1. HfSiO4 [Fmmm]: DFT-PBEsol (remark: doubtful) hole conductivity effective mass (directional harmonic mean) 1.764 m₀
2. BN [P-6m2]: rev-vdW-DF2 frequency of the lowest Γ-point optical mode (negative values denote imaginary frequencies) 48.89 cm⁻¹
3. HfZrTi2O8 [Pm, no. 6], [001], [010] shear strain component = +3%: DFT-PBEsol average nearest-neighbor distance ⟨d_NN⟩ 1.883 angstrom, min. Ti–1NN distance 1.788 angstrom, distance from titanium to the furthest atom in its first coordination sphere 2.001 angstrom
4. hexagonal germanium oxide: rigid-ion Morse (force field) G_VRH 21.39 GPa, E_Hill 37.16 GPa, elastic stiffness c11 49.53 GPa, elastic stiffness c12 -11.12 GPa, elastic stiffness c13 -6.24 GPa, elastic stiffness c33 36.85 GPa; vs measured: C11 68.1 GPa (single crystal, Brillouin scattering), C12 25.1 GPa (single crystal, Brillouin scattering), C13 32 GPa (single crystal, Brillouin scattering), C33 118 GPa (single crystal, Brillouin scattering); GeO2 (amorphous): shear modulus 18.7 GPa (glass, listed for glass transition range); GeO2 (amorphous, vitreous): Young's modulus 43.3 GPa (298 K)
5. AgLiH2O2 [Pm, no. 6]: PET-OMat-S (machine-learned potential) average volume per atom 11.3 Å³/atom
6. WTiO4 [Cmmm, no. 65], +3% biaxial strain parallel to (010): CHGNet 0.3.0 (machine-learned potential) (remark: doubtful: it relaxed to a cell whose proportions differ from the given one's by over 8%) average volume per atom 12.0 Å³/atom
7. PbTiO3 (lead titanium oxide) [R3m, no. 160]: DFT-PBE a 5.640 angstrom, length of lattice vector c 7.041 angstrom, mass density 7.783 g/cc, average nearest-neighbor distance ⟨d_NN⟩ 1.997 angstrom; vs measured: PbTiO3 (P4mm): density 7.9 g/cm³ (single crystal)
8. Pb2HfSnO6 [P4/mmm, no. 123]: DFT (LDA) (remark: doubtful: it includes the strain energy of another functional's geometry) formation energy -2.31 eV/atom